{"compound": "orthorhombic As1 Cd1 Sb1 Sn1", "space_group": "I2_12_12_1, no. 24", "method": "LDA", "heat of formation [eV atom⁻¹]": -0.02}
{"compound": "monoclinic ordered Sc0.5Ga0.5N", "space_group": "P2/m, no. 10", "system": "biaxial ε_∥ = +2.4%, (100) plane", "method": "RS-DDH", "calculated bandgap [eV]": 2.14}
{"compound": "rhombohedral S2 Se1 Zn3", "space_group": "R3m, no. 160", "system": "+4.5% (0001) biaxial strain, out-of-plane dimension fixed", "method": "r2SCAN", "calculated bandgap [eV]": 1.91}
{"compound": "rhombohedral C1 O1 Zr2", "space_group": "R-3m, no. 166", "method": "HISS+SOC", "calculated bandgap [eV]": 0.00}
{"compound": "rocksalt hafnium(III) nitride", "space_group": "Fm-3m, no. 225", "system": "+1.2% [111] uniaxial strain", "method": "PBEsol", "cell volume per atom [Å^3/atom]": 11.4, "lab value": "unstrained HfN (Fm-3m): volume = 11.53 Å³/atom (diffraction)"}
{"compound": "rhombohedral Rh3 Si1 Y2", "space_group": "R-3m, no. 166", "method": "r2SCAN+SOC", "density of states N(E) averaged over approximately E_F ± 0.2 eV [states/eV per atom]": 0.486}
{"compound": "orthorhombic Nb1 Ta1 V1", "space_group": "Imma, no. 74", "method": "PET-OMAD-S (machine-learned potential)", "arithmetic mean of the Voigt and Reuss shear moduli [GPa]": 38.48, "E_VRH [GPa]": 107.4, "highest Gamma-point phonon wavenumber of the calculated cell [cm⁻¹]": 350.1, "E_mix (ref. TaV2 and TaNb2, both Fd-3m) [meV per atom]": 41.44, "Voigt-Reuss-Hill Poisson ratio ν_VRH": 0.396, "polycrystalline longitudinal elastic wave velocity v_l [km s⁻¹]": 4.505}
{"compound": "In2BiSbS2", "space_group": "Cm", "method": "SevenNet-0+D3(BJ) (machine-learned potential)", "remark": "without LO-TO splitting", "highest phonon wavenumber at q = 0 (without LO–TO splitting) [cm⁻¹]": 251}
{"compound": "cubic Co1 Mn1", "space_group": "Pm-3m, no. 221", "method": "r2SCAN+SOC", "total magnetic moment per atom [μB/atom]": 2.04}
{"compound": "magnesium metasilicate post-perovskite", "space_group": "Cmcm, no. 63", "system": "+2% [010] uniaxial strain", "method": "RS-DDH", "calculated bandgap [eV]": 8.09, "lab value": "unstrained MgSiO3 (enstatite, Pbca): band gap = 8.8 eV (300 K, normal-incidence specular reflectance)"}
{"compound": "tetragonal Al1 Ir2 Y1 Zr1", "space_group": "I-4m2, no. 119", "system": "+2.4% [001] uniaxial strain", "method": "HSE06", "remark": "doubtful", "E_strain [meV per atom]": 4.996}
{"compound": "tetragonal Co1 H2 Ti2", "space_group": "I4/mmm, no. 139", "method": "PET-OMat-S (machine-learned potential)", "lowest zone-centre optic mode frequency (negative when imaginary) [cm⁻¹]": 171.5}
{"compound": "triclinic Mo1 Ti5", "space_group": "P-1, no. 2", "method": "r2SCAN", "density of states N(E) averaged over approximately E_F ± 0.2 eV [states/eV per atom]": 1.125}
{"compound": "tetragonal Ge2 Hf1 Pt2", "space_group": "I4/mmm, no. 139", "method": "PET-OMat-S (machine-learned potential)", "remark": "doubtful: it relaxed to a cell whose proportions differ from the given one's by over 8%", "heat of formation [eV atom⁻¹]": -0.38}
{"compound": "monoclinic Ag1 Au2 I1 Se3 Te1", "space_group": "Cm, no. 8", "system": "+1.5% [001] uniaxial strain", "method": "PBEsol", "remark": "without LO-TO splitting", "highest phonon wavenumber at q = 0 (without LO–TO splitting) [cm⁻¹]": 213}
{"compound": "orthorhombic ordered LaSBr0.5I0.5", "space_group": "Pmm2, no. 25", "method": "HSE06+D3", "calculated density [g/cm^3]": 4.127, "mean nearest-neighbour (NN) spacing [angstrom]": 2.924, "lattice parameter a [angstrom]": 4.477, "unit-cell edge length b [angstrom]": 5.481, "average distance from the La site to its 6 nearest neighbors [angstrom]": 2.937}